First-principles data

Formula & Space group & Case & Functional & Remark & Result & measured \\
\hline
Cu & - & - & SevenNet-l3i5 (machine-learned potential) & - & shear modulus (Hill average) 40.26 GPa; Young's modulus (Hill average) 111.2 GPa; Poisson's ratio (Hill average) 0.381; longitudinal speed of sound in a polycrystal 4.833 km/s; transverse speed of sound in a polycrystal 2.121 km/s; elastic Debye temperature 313.2 K & shear modulus 48 GPa (fcc), Young's modulus 130 GPa (soft), Poisson's ratio 0.346, longitudinal speed of sound 5.01 km/s (298 K), transverse speed of sound 2.27 km/s (approximate), Debye temperature 343 K (low-temperature value) \\
Ge5SiN8 & I-4 & +4.5% shear strain between [100] and [001] & PBE & - & mean distance to the nearest neighbour 1.816 Å; shortest distance from Ge to its first shell of neighbours 1.836 Å; longest distance from Ge to its first shell of neighbours 1.898 Å & - \\
Mg2Sb2Yb & P-3m1, #164 & ε_biax = +1.5% in the (0001) plane, all other strains zero & PET-OMat-S (machine-learned potential) & doubtful: it relaxed to a cell whose proportions differ from the given one's by over 8%; without LO-TO splitting & highest zone-center phonon 209 cm-1 & - \\
AgIn2 & I4/mcm & - & PBE & - & density of states within about 0.2 eV of the Fermi level 0.374 states/eV per atom; energy relative to the I4/mmm structure 49.40 meV/atom & - \\
Br7Ga4 & R-3m, #166 & (0001) in-plane biaxial strain of +1.5% & r2SCAN & - & hole mass (harmonic mean over directions) 2.811 m_e; energy relative to the unstrained cell 1.135 meV/atom; mean in-plane stress, positive in tension 0.473 GPa & - \\
W & Im-3m & - & PBE & - & elastic constant C44 146.6 GPa; Poisson's ratio (Hill average) 0.286; longitudinal speed of sound in a polycrystal 5.176 km/s; transverse speed of sound in a polycrystal 2.834 km/s; elastic Debye temperature 373.2 K & C44 151 GPa (bcc, single crystal, 298 K), Poisson's ratio 0.27 (polycrystal, 298 K), longitudinal speed of sound 5.221 km/s (293 K, annealed), transverse speed of sound 2890 m/s (298 K, annealed), Debye temperature 405 K \\
ordered HfS1.5Se0.5 & - & ultrathin sheet, uniaxial strain of +3% in the sheet plane, transverse to the shortest primitive vector & PBE & - & ionization potential 6.0 eV & - \\
Co2Pd & Immm, #71 & (001) in-plane biaxial strain of -1.5% & MEAM (force field) & - & volume 12 Å³/atom & - \\
C6Si5Sn & P3m1, #156 & - & HSE06@PBE & - & calculated band gap 1.8 eV & - \\
Ag3In3Mg2 & P-6m2, #187 & ε_biax = +2.4% in the (0001) plane, all other strains zero & PBE & - & density of states within about 0.2 eV of the Fermi level 0.308 states/eV per atom; energy relative to the unstrained cell 7.065 meV/atom; mean in-plane stress, positive in tension 2.371 GPa & - \\
SiTi & Cmmm, #65 & -3.6% uniaxial strain parallel to [001] & MACE-MPA-0 (machine-learned potential) & without LO-TO splitting & highest zone-center phonon 394 cm-1 & - \\
ordered Ti2Mg0.5Zn0.5S4 & F-43m, #216 & - & PBEsol & doubtful & magnetic moment 0.0 μB/atom & - \\
L12 Pt3Y & - & - & r2SCAN & without LO-TO splitting & highest zone-center phonon 197 cm-1 & - \\
beta-SbO2 & C2/c & - & WC & - & calculated smallest direct gap 2.305 eV & SbO2 (Pna21): band gap 3.26 eV (powder, UV-vis absorption at room temperature) \\
CaHfCo5Ni5 & Cmm2 & -1.2% uniaxial strain along [010] & LDA & - & lattice constant a 4.731 Å; lattice constant b 8.012 Å; lattice constant c 7.696 Å; density 9.185 g/cm³; mean distance to the nearest neighbour 2.373 Å; shortest distance from Hf to its first shell of neighbours 2.536 Å & - \\
GaN & - & +1.5% uniaxial strain parallel to [11-20] & vdW-DF-cx & - & volume 12 Å³/atom & unstrained GaN (P63mc): volume 11.52 Å³/atom (diffraction) \\
Ca2Ni7P3Zn & I-4m2, #119 & - & PBE & - & largest spin moment on one atom 0.000 μB & - \\
Ta2TiVC4 & Pmmm & - & rVV10 & - & density of states within about 0.2 eV of the Fermi level 0.380 states/eV per atom & - \\
Ir & Fd-3m & - & optB88-vdW & - & volume 16 Å³/atom & Ir (Fm-3m): volume 14.15 Å³/atom (diffraction) \\
ordered Cd0.5Hg0.5S & P3m1, #156 & (10-10) in-plane biaxial strain of +2.4% & PET-MAD-S 1.6 (machine-learned potential) & without LO-TO splitting & highest zone-center phonon 282 cm-1 & - \\
β-GaSe & - & P = 0.5 GPa & PBE+D3(BJ) & - & lattice constant a 3.758 Å; lattice constant c 15.78 Å; density 5.119 g/cm³; mean distance to the nearest neighbour 2.454 Å; shortest distance from Ga to its first shell of neighbours 2.437 Å; longest distance from Ga to its first shell of neighbours 2.471 Å & GaSe (hexagonal, P63/mmc) at ambient pressure: density 5.03 g/cm³; GaSe (β (GaS type), P63/mmc) at ambient pressure: a = 3.759 Å (β assignment uncertain) \\
In3Ga2As5 & Cm & - & PBE & - & volume 27 Å³/atom & - \\
KAs4O6I & P6/mmm & +1% biaxial strain in the (0001) plane & SCAN & - & electron effective mass 0.37 m_e & - \\
CoNi4Si10 & R-3m, #166 & - & SevenNet-0 (machine-learned potential) & - & elastic constant C44 16.69 GPa; Poisson's ratio (Hill average) 0.435; longitudinal speed of sound in a polycrystal 6.076 km/s; transverse speed of sound in a polycrystal 2.054 km/s; elastic Debye temperature 293.8 K & - \\
AgAl2Ti & P4/mmm, #123 & P = 1.5 GPa & PBE & - & density of states within about 0.2 eV of the Fermi level 0.490 states/eV per atom; mean Fermi velocity 4.507 10⁵ m/s & - \\
Hf2N8Si3Zr & P1, #1 & ε_biax = +2% in the (010) plane, all other strains zero & PBEsol & - & mean distance to the nearest neighbour 1.814 Å; shortest distance from Zr to its first shell of neighbours 1.974 Å; longest distance from Zr to its first shell of neighbours 2.235 Å & - \\
CdPbSSe & P4/mmm, #123 & - & rev-vdW-DF2 & - & density of states within about 0.2 eV of the Fermi level 0.153 states/eV per atom; mean Fermi velocity 6.385 10⁵ m/s & - \\
S4SbV & P6_3/mmc, #194 & - & PBE+D3(BJ) & - & volume 19 Å³/atom & - \\
Fe2LaO6Y & R32, #155 & - & PBE & - & density of states within about 0.2 eV of the Fermi level 0.590 states/eV per atom; spin polarisation near the Fermi level -67.95 %; largest spin moment on one atom 2.753 μB & - \\
MnS & P6_3/mmc, #194 & P = 20 GPa & HSE06 & - & magnetic moment 0.0 μB/atom & - \\
ordered CdS0.8Te0.2 & R3m, #160 & - & Stillinger-Weber (force field) & without LO-TO splitting & highest zone-center phonon 372 cm-1 & - \\
Cd2SeTe2Zn & Imm2, #44 & - & PBEsol & - & electron effective mass 0.06 m_e & - \\